Simulation summary

| crystal | symmetry | experiment | theory | remark | calculated bandgap energy [eV] |
|---|---|---|---|---|---|
| marcasite-type osmium diantimonide | - | band gap 0.21 eV (powder, 298 K, diffuse reflectance) | HSE06 | - | 0.8 |
| MnPdTe | F-43m | - | r²SCAN | - | 0.0 |
| Au2ICl3 | P3112 | - | r²SCAN | - | 1.2 |
| AlTi3CN3 | Pm-3m | - | r²SCAN | - | 0.0 |
| rock-salt zinc(II) sulfide | - | ZnS (phase not stated): band gap 3.6 eV (300 K) | HSE06 | - | 0.7 |
| HoClF2 | P42/mnm | - | HSE06 | 4f levels left out | 7.2 |
| Tl2SrP4O12 | I-4 | - | HSE06 | - | 5.6 |
| Li2FeCrS4 | P2/m | - | r²SCAN | - | 0.1 |